r2SCAN meta-GGA predicts that the (041) surface of HfZnGa5P7 (space group C222) (remark: may be polar) has a γ_surf of 1.0 J m⁻².
r2SCAN meta-GGA predicts that FO4Y3 (space group Cmc21) has a modulus of rigidity (G) of 41 GPa and an elastic modulus of 111 GPa.
r2SCAN meta-GGA gives the (0001) surface plane of Au4C6Ta3Ti6 (space group R-3m) a WF of 3.9 eV.
r²SCAN+U+rVV10 gives the (131) surface plane of Fe3Na2O6 (space group C2/m) a γ_surf of 0.8 J m⁻².
r2SCAN meta-GGA predicts that HfTa9O25 (space group P-1) has a modulus of rigidity (G) of 71 GPa and an elastic modulus of 179 GPa.
r2SCAN meta-GGA gives Th2HfC2Se2 (space group I4/mmm) a mass per unit volume of 9.69 g/cm^3, a cohesive energy (E_coh) of 6.72 eV per atom and a DOS at the Fermi level of 0.103 per eV per atom.
r2SCAN meta-GGA gives C7PbSnTa6Zr3 (space group P3m1) a mass per unit volume of 11.54 g/cm^3, an E_compound − E_competing phases of 90 meV/atom, a cohesive energy (E_coh) of 7.56 eV per atom and a DOS at the Fermi level of 0.36 per eV per atom.
r²SCAN+rVV10 predicts that the (331) surface of PbZn26Te27 (space group F-43m) (remark: may be polar) has a γ_surf of 0.5 J m⁻².
r2SCAN meta-GGA gives the (110) surface plane of Ga2Ru5Zr2 (space group Cmcm) a γ_surf of 2.2 J m⁻².
r²SCAN+U gives As6CoO24Zr4 (space group Pc) a calculated minimum vertical gap between the valence and conduction bands of 3.85 eV and a calculated band-gap energy (incl. SOC) of 3.84 eV.
HSE06+D3 gives InBr (space group Cmcm) a calculated Eg of 1.2 eV. As measured, it has a band gap of 2.13 eV (an indirect exciton gap, at 2 K, by wavelength-modulated absorption, on a single crystal).
r²SCAN+rVV10 gives Hf3Sr2Zn7 (space group R-3m) (remark: the magnetic order is undecided) a magnetic moment per atom of 0.0 μB per atom.
r2SCAN meta-GGA predicts that chalcopyrite InAlAs2 (space group I-42d) has a mass per unit volume of 4.77 g/cm^3, an E_compound − E_competing phases of 2 meV/atom and a cohesive energy (E_coh) of 3.43 eV per atom.
r²SCAN+U gives O6SnTi2 (space group Imma) a magnetic moment per atom of 0.0 μB per atom.
r²SCAN+rVV10 gives H2PdS4 (space group C2/m) a magnetic moment per atom of 0.0 μB per atom.
r2SCAN meta-GGA predicts that the (001) surface plane of BNiW (space group C2/m) (no spin) has a WF of 4.7 eV.
r²SCAN, against HSE06's band edges gives the point defect Li_{Mg} in K2Mg2Te3 (space group Cmme) an acceptor ionization energy ΔEA from the valence band edge of 0.89 eV, a depth of the deepest CTL from the closest band edge of 0.89 eV, an E_peak of the acceptor emission of 1.52 eV and a defect capture barrier Eb (classical) of 1.28 eV.
r2SCAN meta-GGA predicts that Cu2NiSi (space group F-43m) has a modulus of rigidity (G) of 37 GPa and an elastic modulus of 105 GPa.
r2SCAN meta-GGA gives Al12Ga (space group P-1) a modulus of rigidity (G) of 36 GPa and an elastic modulus of 96 GPa.
r2SCAN meta-GGA gives the (31-5) surface plane of O7Pt2Sc2 (space group C2/c) (remark: may be polar) a γ_surf of 1.6 J m⁻².
r2SCAN meta-GGA gives KLaO4Si (space group P21/c) an enthalpy of formation of -3.2 eV per atom.
r²SCAN+rVV10 gives CoS2 (space group Pnnm) (remark: the magnetic order is undecided) a magnetic moment per atom of 0.0 μB per atom. Experimentally, CoS2 (Pa-3) has a saturation moment per atom of 0.28 μB (bulk, printed per Co atom).
HSE06 hybrid DFT predicts that Ba3CF4KN5 (space group Cmme) has a calculated Eg of 4.3 eV.
r2SCAN meta-GGA gives Sr5Rh16O32 (space group P1) a calculated Eg of 0.0 eV.
r2SCAN meta-GGA gives the (110) surface plane of Ir2PTb (space group Pnma) (remark: perhaps lowered by a distortion) a γ_surf of 1.3 J m⁻².
HSE06 hybrid DFT gives AgF5MgZn (space group C2/c) a calculated minimum vertical gap between the valence and conduction bands of 4.18 eV.
r²SCAN+rVV10 predicts that K3Al12O4N10 (space group I-4m2) has a magnetic moment per atom of 0.0 μB per atom.
r²SCAN+D4 predicts that LiB24N24 (space group P-31m) has a volume of 9 A^3/atom.
BEEF-vdW, on RPBE's structures gives the (001) surface plane of As2InLa2SbSm (space group P4/nmm) (slab: large) a H adsorption energy (BEEF-vdW) of 0.86 eV, a BEEF-vdW-computed energy of adsorption for CO of -0.55 eV and a hydrogen adsorption energy minus CO adsorption energy calculated with the BEEF-vdW functional of 1.41 eV.
r2SCAN meta-GGA predicts that In2Li2O16TeW3 (space group P2) has an enthalpy of formation of -2.1 eV per atom.
r2SCAN meta-GGA predicts that the (11-3) surface plane of Hf2N2O (space group P1) has a γ_surf of 1.5 J m⁻².
r2SCAN meta-GGA gives ordered Na0.5Li0.5Sr2Co8Al6Si2 (space group P4mm) a maximum local magnetic moment of 0.68 μB, a μ_0M_s of 0.00 T and a spin polarization ratio at the Fermi energy (absolute value) of 1 %.